When CaMg<sub>4</sub>S<sub>5</sub> (space group R3m) is calculated with HSE06+D3, the calculated band gap is 3.63 eV. We ran r2SCAN+rVV10 on MgSnN2 (space group R-3m) and found that its calculated band gap is 2.52 eV. Measurements on MgSnN2 (alloy, Fm-3m) find a band gap of 2.3 eV. When orthorhombic Gd<sub>2</sub>O<sub>5</sub>Ti is calculated with HSE06 hybrid DFT, the calculated band gap is 5.21 eV. When TiSn3O5 (space group Pmc21) is calculated with G0W0 with spin-orbit coupling, the calculated band gap is 2.73 eV. We ran HSE06 hybrid DFT on TaSb3O10 (space group P1) and found that its calculated band gap is 3.43 eV. We ran HSE06 hybrid DFT on Sr3TeO6 (space group P21/c) and found that its calculated band gap is 5.23 eV. When Cu<sub>2</sub>Se<sub>2</sub>SiTe<sub>2</sub>Zn (space group C2) is calculated with an optimally tuned hybrid with spin-orbit coupling, the calculated band gap is 1.34 eV. We ran r2SCAN+U on CrNb<sub>15</sub>Ni<sub>8</sub>O<sub>48</sub> (space group P1) and found that its calculated band gap is 1.10 eV. When C<sub>8</sub>GeSi<sub>7</sub> (space group P6<sub>3</sub>mc) is calculated with r2SCAN meta-GGA, the calculated band gap is 2.51 eV. When B<sub>2</sub>O<sub>6</sub>V<sub>3</sub> (space group Pnnm) is calculated with HSE06 hybrid DFT, the calculated band gap is 3.57 eV. We ran HSE06 hybrid DFT on Co<sub>16</sub>O<sub>48</sub>SiZn<sub>15</sub> (space group P1) and found that its calculated band gap is 1.74 eV. When K<sub>2</sub>La<sub>2</sub>NaO<sub>12</sub>V<sub>3</sub> (space group C2/c) is calculated with r2SCAN meta-GGA, the calculated band gap is 4.04 eV. We ran HSE06 hybrid DFT on As<sub>6</sub>BeSi<sub>3</sub>Zn<sub>2</sub> (space group Pna2<sub>1</sub>) and found that its calculated band gap is 1.65 eV. We ran r2SCAN+rVV10 on FrO<sub>2</sub>Sc (space group P4/nmm) and found that its calculated band gap is 3.67 eV. We ran r2SCAN meta-GGA on CoAlO3 (space group C2/m) and found that its calculated band gap is 1.68 eV. We ran r2SCAN+rVV10 on MnP-type PtSi and found that its calculated band gap is 0.00 eV. Measurements on it find a band gap of 0 eV (B31, a metal, no gap). We ran HSE06 hybrid DFT on Ac<sub>2</sub>O<sub>12</sub>Te<sub>3</sub> (space group C2/c) and found that its calculated band gap is 4.19 eV. When HfI<sub>8</sub>Zr (space group C2) is calculated with an optimally tuned hybrid with spin-orbit coupling, the calculated band gap is 3.58 eV. When GeTe<sub>4</sub>Y<sub>2</sub> (space group R-3m) is calculated with HSE06 hybrid DFT, the calculated band gap is 1.60 eV. When orpiment (As<sub>2</sub>S<sub>3</sub>) is calculated with HSE06 hybrid DFT, the calculated band gap is 2.47 eV. Experiment gives it a band gap of 2.7 eV (monoclinic alpha (orpiment), optical absorption). When O<sub>32</sub>Sb<sub>2</sub>Sn<sub>23</sub>Sr<sub>7</sub> (space group P1) is calculated with HSE06 hybrid DFT, the calculated band gap is 1.32 eV. When TlInO2 (space group R32) is calculated with HSE06 hybrid DFT, the calculated band gap is 2.72 eV. When Na3Li3Sb2 (space group P-4m2) is calculated with HSE06 hybrid DFT, the calculated band gap is 1.24 eV. We ran r2SCANh on As<sub>2</sub>CdMg<sub>2</sub> (space group Pmma) and found that its calculated band gap is 1.43 eV. When Cl<sub>2</sub>K<sub>2</sub>ORb<sub>2</sub> (space group I4/mmm) is calculated with HSE06 hybrid DFT, the calculated band gap is 2.13 eV. When Be<sub>2</sub>MgO<sub>10</sub>Si<sub>2</sub>Y<sub>2</sub> (space group P2<sub>1</sub>) is calculated with HSE06 hybrid DFT, the calculated band gap is 6.12 eV. When Al<sub>3</sub>InP<sub>4</sub> (space group I-42m) is calculated with HSE06 hybrid DFT, the calculated band gap is 2.37 eV. We ran HSE06 hybrid DFT on K<sub>2</sub>SnCl<sub>4</sub>·H<sub>2</sub>O (space group Pnma) and found that its calculated band gap is 4.57 eV. When V2Ru2OsTe (space group I-4m2) is calculated with r2SCAN meta-GGA, the calculated band gap is 0.00 eV. When beta-Li3TaO4 (space group C2/c) is calculated with an optimally tuned hybrid with spin-orbit coupling, the calculated band gap is 7.28 eV. When Li3TaO4 (C2/c) is measured, the smallest direct gap is 4.85 eV (diffuse reflectance). When Ag<sub>4</sub>FeIr<sub>3</sub>O<sub>32</sub>S<sub>8</sub> (space group C2/m) is calculated with r2SCAN meta-GGA, the calculated band gap is 0.24 eV. We ran r2SCAN meta-GGA on BMn<sub>4</sub>Pt<sub>12</sub> (space group Im-3m) and found that its calculated band gap is 0.00 eV.